- AgGaSc₂ (No. 123), (110) slab, film thickness 4.7 Å: r2SCAN+SOC work function φ 3.8 eV
- Cu₆InSn (No. 187): BEEF-vdW (remark: doubtful: it includes the strain energy of another functional's geometry) formation energy per atom 0.0 eV per atom
- B₄Hf₅N₄Sn₃ (No. 8): AM05 (remark: doubtful: it includes the strain energy of another functional's geometry) formation energy per atom -0.8 eV per atom
- Mg4PtCu (I422), (100) surface, 12.8 Å film: r²SCAN (remark: doubtful) electronic density of states near the Fermi level (within about 0.2 eV) 0.332 states/eV per atom
- CaLa₃O₁₂Ti₄ (No. 6), F_O center (site 7 of 8), 1-in-24 replacement: r2SCAN+D3(BJ)-ATM electronic density of states near the Fermi level (within about 0.4 eV) 0.424 states/eV per atom
- Au₂BaSSe₃Sn (No. 1): mBJ hole conductivity effective mass (directional harmonic mean) 0.694 m₀
- gallium(III) sulfide (No. 109): vdW-DF2 mean atomic volume 27 Å^3/atom [observed: Ga2S3 (Cc): volume = 21.34 Å³/atom (294 K, diffraction)]
- AgGeRhS₄ (No. 74), neutral V_Ge center, 28-atom simulation cell, with respect to the elemental phases: HSE06 (remark: doubtful: it includes the strain energy of another functional's geometry) defect formation enthalpy ΔHf 5.1 eV
- Y2GaTe (Cmcm): HSE06 (remark: doubtful: it includes the strain energy of another functional's geometry) formation energy per atom -1.2 eV per atom
- CGe₃Sn₂ (No. 44), (100) slab, film thickness 3.9 Å: PBEsol E_vac − E_VBM 4.7 eV
- stannite Cu₂HgSnTe₄, Cd_Cu center, 1-in-8 replacement: PBEsol substitution energy E_sub -0.2 eV
- ScNiGa2 (Cmcm), (001) surface, 12.8 Å film: r²SCAN mean nearest-neighbor separation 2.486 Å, slab thickness between the outermost nuclei 11.98 Å, smallest interatomic separation 2.384 Å
- AlMgSn₂Sr (No. 119), neutral Snᵢ center, calculated in a cell of 45 atoms: r²SCAN electronic density of states near the Fermi level (within about 0.4 eV) 0.322 states/eV per atom
- Ge₂Sn₃ (No. 160): PET-OMAD-S (machine-learned potential) elastic stiffness constant C44 18.43 GPa, ν_VRH 0.297, Vickers hardness predicted by an empirical model 3.243 GPa, longitudinal wave speed cL in a polycrystal 3.649 km s⁻¹, aggregate shear-wave velocity VS 1.959 km s⁻¹, Debye temperature (elastic) 210.2 K
- AlCl₆Fr₂Na (No. 225), (110) slab, film thickness 14.6 Å: r²SCAN E_vac − E_CBM 2.4 eV
- As₂B₂GaN (No. 156), neutral V_B center (next to 1 N), 54-atom simulation cell, with respect to the elemental phases: r²SCAN (remark: doubtful) defect formation enthalpy ΔHf 2.3 eV